Zn2NbTi [P4/mmm] / HSE06 hybrid DFT / volume per atom: 15.6 Å³ per atom
InTiAl2Sb4 [I-4] / HISS / volume per atom: 31.2 Å³ per atom
CoFeNb10 [I4/mmm] / WC / calculated energy gap: 0.00 eV
NaBeSb [P-6m2] / MN12-L (remark: doubtful: the gap is so narrow that the bands may be inverted) / me*: 0.62 m0
Ti2V2CN3 [Cmmm] / r2SCAN+rVV10 / volume per atom: 9.1 Å³ per atom
AlIn3As2Sb2 [P3m1] / mBEEF / ΔHf: -0.27 eV atom⁻¹
AgMgSe2O6 [C2/m], +2.4% strain applied along the [100] axis / SevenNet-l3i5 (machine-learned potential) (remark: without LO-TO splitting) / highest optical phonon frequency at Γ: 851 cm^-1
Ga2AlP2As [Cm], -0.8% uniaxial strain along [100] / GGA-PBEsol / E(ε) − E(0): 0.524 meV per atom / uniaxial stress (tension positive): -0.997 GPa
SrAu2AlSn [Imm2] / PET-OMat-S (machine-learned potential) / min. optical phonon freq. at Γ (imag. as negative): 44.24 cm^-1
Pb5SnS6 [P-31m] / PET-OMat-S (machine-learned potential) (remark: without LO-TO splitting) / highest optical phonon frequency at Γ: 233 cm^-1
Cu6Zn2MgBa3 [C2/m] / PET-OMAD-S (machine-learned potential) / incompressibility: 43 GPa
CuLaTe2 [Pmma] / HSE06 hybrid DFT / volume per atom: 33.1 Å³ per atom
AlTi2HfB [P4/mmm] / GGA-PBEsol / electronic density of states near the Fermi level (within about 0.2 eV): 0.579 states/eV per atom
PbBaF4 [P4/mmm] / GGA-PBEsol (remark: without LO-TO splitting) / highest optical phonon frequency at Γ: 323 cm^-1
scheelite-type VYO4, (100) biaxial strain, ε = -2% / GGA-PBEsol (remark: without LO-TO splitting) / highest optical phonon frequency at Γ: 849 cm^-1 [experiment: unstrained VYO4 (I41/a): highest zone-centre phonon = 828 cm⁻¹ (Raman scattering)]
TaNi2Al [Fm-3m], +1% biaxial strain in the (001) plane, other dimensions held / EAM (force field) (remark: without LO-TO splitting) / highest optical phonon frequency at Γ: 264 cm^-1